DFT results

Formula & Symmetry & System & Functional & Remark & Result & observed \\
\hline
ordered TaO$_2$I$_{0.5}$Cl$_{0.5}$ & #38 & - & r²SCAN & - & calculated band gap E$_g$ 0.9 eV & - \\
CsNbMoO$_6$ & #76 & - & r²SCAN, of the electrons alone, at long wavelengths & - & real part of the refractive index 2.152; birefringence δ 0.124 & - \\
TaVOs & #156 & - & isotropic Eliashberg theory in PBEsol & - & superconducting critical temperature T$_c$ from the isotropic Eliashberg equations 0.0 K & - \\
Cd$_3$Zn$_2$(PO$_4$)$_2$ & #14 & - & r²SCAN+rVV10 with independent particles and HSE06's gap & - & electronic contribution to the relative permittivity at the independent-particle level 4.63; difference in optical absorption threshold between polarizations 0.10 eV; theoretical maximum solar cell efficiency for a film 500 nm thick 13.7 %; α(589 nm) 0.00 per μm & - \\
LiHgB$_3$O$_6$ & #14 & - & HSE06 & without LO-TO splitting & highest phonon wavenumber at q = 0 (without LO–TO splitting) 1578 1/cm & - \\
BiSbS2I2 & Pmn21 & - & HSE06 & - & calculated band gap E$_g$ 2.3 eV & - \\
NaBiO$_2$ & #15 & - & PBE & - & effective electron mass m$_n$* in the direction of lowest mass 0.306 m_0; maximum directional electron effective mass 1.093 m_0; DOS effective mass of electrons m$_{de}$ 0.504 m_0; CB to CB+1 separation ΔE at the CBM k-point 1.37 eV; hole effective mass in the lightest direction 0.435 m_0; m$_h$* along the heaviest direction 2.721 m_0 & - \\
Li$_2$CuAl & #216 & pH: 7 & a Pourbaix diagram (r²SCAN, with tabulated energies of ions and oxides) & - & aqueous decomposition free energy ΔG$_{pbx}$ at 1.23 V and pH 7 4.33 eV atom⁻¹; fraction of non-O, non-H atoms dissolved or released as gas at pH 7 and 1.23 V 50 %; volume of oxygen-bearing solid decomposition products relative to the original volume at 1.23 V and pH 7 1.3 & - \\
Cs$_2$AlH$_5$ & #107 & - & HSE06 & - & calculated band gap E$_g$ 2.6 eV & - \\
monoclinic wolframite scandium niobate & - & - & r²SCAN & - & volume 12 Å3/atom & - \\
NaLi$_2$AlF$_6$ & #148 & - & r²SCAN & - & optical dielectric constant 1.88 & - \\
Mg$_6$Al$_6$Ge$_4$S$_{19}$ & #6 & - & HSE06 & - & calculated E$_g$ (direct) 2.69 eV & - \\
LiAgTe & #216 & - & HSE06 & - & volume 24 Å3/atom & - \\
TiSnO$_4$ & #30 & - & r²SCAN & - & volume 11 Å3/atom & - \\
smithsonite (zinc carbonate) & #167 & - & HSE06 & - & calculated band gap E$_g$ 5.8 eV & - \\
Mg$_2$RuH$_6$ & #12 & - & r²SCAN & - & magnetization M 0.0 μB per atom & - \\
TaO$_2$F (tantalum dioxyfluoride) & #152 & - & HSE06 & - & calculated band gap E$_g$ 4.7 eV & TaO2F (Pm-3m): optical gap 4.1 eV (powder, diffuse reflectance) \\
NiBe$_5$B$_2$ & #140 & - & r²SCAN & - & magnetization M 0.0 μB per atom & - \\
antiperovskite Sc3AlC & Pm-3m & - & r²SCAN & - & crystallographic density D$_x$ 3.16 g/cc; energy above the convex hull of competing phases -145 meV/atom; cohesive energy per atom 5.35 eV atom⁻¹; D(E$_F$) 0.09 per eV per atom & - \\
TiNb$_4$Cu & #129 & - & anisotropic Eliashberg theory in r²SCAN & - & anisotropic Eliashberg T$_c$ (r2SCAN) 12.8 K & - \\
antiperovskite rubidium auride oxide & - & - & HSE06 & - & calculated band gap E$_g$ 1.0 eV & - \\
padmaite (BiPdSe) & - & - & r²SCAN & - & integrated solar absorptance A$_{sol}$ of an optically flat surface 46 %; T$_{vis}$ (daylight, 200 nm thick film) 0.0 % & - \\
Al$_2$CF$_2$ & #156 & - & r²SCAN+D4 & - & formation energy from the elements -1.7 eV atom⁻¹ & - \\
Ti2AsSe & P-6m2 & - & linear response in PBEsol & - & electron-phonon coupling constant λ 0.34 & - \\